{"compound": "hexagonal InB3O6", "space_group": "P63mc, hexagonal", "method": "hybrid DFT (HSE06)", "theoretical smallest direct band-gap energy Eg,dir [eV]": 6.31}
{"compound": "monoclinic PbBa2O3", "space_group": "P21/c, monoclinic", "method": "r²SCAN+U ΔSCF, scaled to measurement", "est. first 4f-to-5d transition energy of Ce(III) in absorption [eV]": 2.81}
{"compound": "trigonal HfNdSbO6", "space_group": "P312, trigonal", "method": "hybrid DFT (HSE06)", "D_calc [g/cm^3]": 7.12, "energy above the lowest-energy combination of other phases [meV per atom]": 39}
{"compound": "ErSeI", "space_group": "Pmmn", "method": "hybrid DFT (HSE06)", "remark": "4f levels left out", "theoretical electronic band gap [eV]": 3.1}
{"compound": "PrSi", "space_group": "Pnma", "system": "(211) surface", "method": "DFT (r2SCAN)", "specific surface energy [J/m2]": 1.1}
{"compound": "rhombohedral Pb3Li8(01-15) surface", "space_group": "R-3m, rhombohedral", "method": "DFT (r2SCAN)", "E_vac − EF [eV]": 3.4}
{"compound": "trigonal GaGeO3", "space_group": "P-31m, trigonal", "method": "a calculation of effective masses (r²SCAN on HSE06's structure, without spin-orbit coupling)", "conduction-band density of states effective mass [m_e]": 0.30, "hole DOS mass [m_e]": 1.93, "average hole effective mass [m_e]": 0.95, "minimum CB to CB+1 separation ΔE_min around the CBM [eV]": 3.18, "minimum directional electron effective mass [m_e]": 0.24, "maximum directional electron effective mass [m_e]": 0.34}
{"compound": "orthorhombic Pb3CoMn2(001) surface", "space_group": "Cmmm, orthorhombic", "system": "slab: large", "method": "learned potential, on a structure that it relaxed and DFT didn't", "MLIP adsorption energy of O (MLIP-relaxed structure, no DFT relaxation) [eV]": -0.82}
{"compound": "tetragonal Al4CoFe3", "space_group": "I4/mmm, tetragonal", "method": "DFT (r2SCAN)", "bulk elastic modulus [GPa]": 133}
{"compound": "tetragonal Pd2RuTa(110) surface", "space_group": "I4/mmm, tetragonal", "method": "DFT (r2SCAN)", "specific surface energy [J/m2]": 2.4}
{"compound": "orthorhombic FeZrSi", "space_group": "Pnma, orthorhombic", "method": "r²SCAN+rVV10", "bulk elastic modulus [GPa]": 155}
{"compound": "Ti6SiN4", "space_group": "Cmcm", "method": "DFT (r2SCAN)", "total magnetic moment per atom [μB per atom]": 0.0}
{"compound": "hexagonal Pb3BaO4", "space_group": "P-62c, hexagonal", "method": "r²SCAN+rVV10", "mean atomic volume [Å³/atom]": 20}
{"compound": "tetragonal Rb4SiTe4", "space_group": "P42/nmc, tetragonal", "method": "r²SCAN+rVV10", "D_calc [g/cm^3]": 3.83, "energy above the lowest-energy combination of other phases [meV per atom]": 19, "atomization energy per atom [eV atom⁻¹]": 3.00}
{"compound": "monoclinic Be3Mo2B2", "space_group": "C2/m, monoclinic", "method": "DFT (r2SCAN)", "total magnetic moment per atom [μB per atom]": 0.0}
{"compound": "orthorhombic RhTiSi", "space_group": "Pnma, orthorhombic", "method": "DFT (r2SCAN)", "modulus of elasticity in shear [GPa]": 99, "tensile modulus [GPa]": 255}
{"compound": "Zr4AlC3", "space_group": "P63/mmc", "system": "pH: 7", "method": "a Pourbaix diagram (r²SCAN, with tabulated energies of ions and oxides)", "aqueous decomposition free energy ΔG_pbx at 1.23 V and pH 7 [eV atom⁻¹]": 7.19, "mole fraction of constituent elements other than O and H leached or evolved as gas at 1.23 V, pH 7 [%]": 38, "PBR based on oxygen-containing solid products (pH 7, 1.23 V)": 1.5}
{"compound": "orthorhombic MnNb36Si23", "space_group": "Pmm2, orthorhombic", "method": "DFT (r2SCAN)", "modulus of elasticity in shear [GPa]": 121, "tensile modulus [GPa]": 302}
{"compound": "YPd2Sn", "space_group": "Fm-3m", "system": "(110) surface", "method": "DFT (r2SCAN)", "E_vac − EF [eV]": 3.5}
{"compound": "monoclinic Zn16GeSi16Sb31(111) surface", "space_group": "C2, monoclinic", "method": "DFT (r2SCAN)", "specific surface energy [J/m2]": 0.7}
{"compound": "Zr3BiN", "space_group": "Pm-3m", "system": "(100) surface, slab: large", "method": "DFT (r2SCAN)", "hydrogen adsorption energy calculated with the r²SCAN functional [eV]": -0.56, "sulfur adsorption energy calculated with the r²SCAN functional [eV]": -3.87, "hydrogen adsorption energy minus sulfur adsorption energy with the r2SCAN meta-GGA functional [eV]": 3.30}
{"compound": "rhombohedral LiSbS2", "space_group": "R-3, rhombohedral", "method": "hybrid DFT (HSE06)", "theoretical smallest direct band-gap energy Eg,dir [eV]": 2.27, "theoretical energy gap including spin-orbit interaction [eV]": 1.81}
{"compound": "triclinic BeZn7Cd8Te12Se4", "space_group": "P1, triclinic", "method": "HSEsol", "total magnetic moment per atom [μB per atom]": 0.0}
{"compound": "tetragonal Ga2MgGeN4", "space_group": "I-42m, tetragonal", "method": "a calculation of effective masses (r²SCAN on HSE06's structure, without spin-orbit coupling)", "conduction-band density of states effective mass [m_e]": 0.21, "hole DOS mass [m_e]": 1.93, "average hole effective mass [m_e]": 1.12, "minimum CB to CB+1 separation ΔE_min around the CBM [eV]": 1.13, "minimum directional electron effective mass [m_e]": 0.21, "maximum directional electron effective mass [m_e]": 0.22}
{"compound": "tetragonal Mo2SrNaO6(101) surface", "space_group": "P4/mmm, tetragonal", "method": "r²SCAN+rVV10", "specific surface energy [J/m2]": 1.7}
{"compound": "triclinic VLaN3", "space_group": "P1, triclinic", "method": "DFT (r2SCAN)", "modulus of elasticity in shear [GPa]": 69, "tensile modulus [GPa]": 177}
{"compound": "rhombohedral ScBi3S6(11-20) surface", "space_group": "R-3, rhombohedral", "method": "r²SCAN+rVV10", "EA (semi-local DFT) [eV]": 3.68, "semi-local DFT ionization potential (IP) [eV]": 5.60}
{"compound": "orthorhombic Cd4OS3(120) surface", "space_group": "Pmn21, orthorhombic", "method": "r²SCAN+rVV10", "semi-local DFT ionization potential (IP) [eV]": 6.30, "EA (semi-local DFT) [eV]": 5.15}
{"compound": "rhombohedral GaRh4Sc3(11-20) surface", "space_group": "R-3m, rhombohedral", "method": "the study of adsorption in HSE06+D4 (starting from r²SCAN's structures)", "adsorption energy of oxygen from HSE06 with the D4 dispersion correction [eV]": -1.94}
{"compound": "rhombohedral Ir3S8", "space_group": "R-3, rhombohedral", "method": "r²SCAN+rVV10", "total magnetic moment per atom [μB per atom]": 0.0}
{"compound": "orthorhombic CdHgAsBr", "space_group": "Pmma, orthorhombic", "method": "r²SCAN+rVV10", "modulus of elasticity in shear [GPa]": 9, "tensile modulus [GPa]": 25}
{"compound": "tetragonal SnTi2O6", "space_group": "P42/mnm, tetragonal", "method": "DD-r²SCANH with spin-orbit coupling", "DD-r²SCANH Eg(min. direct) − Eg(fundamental) [eV]": 0.00}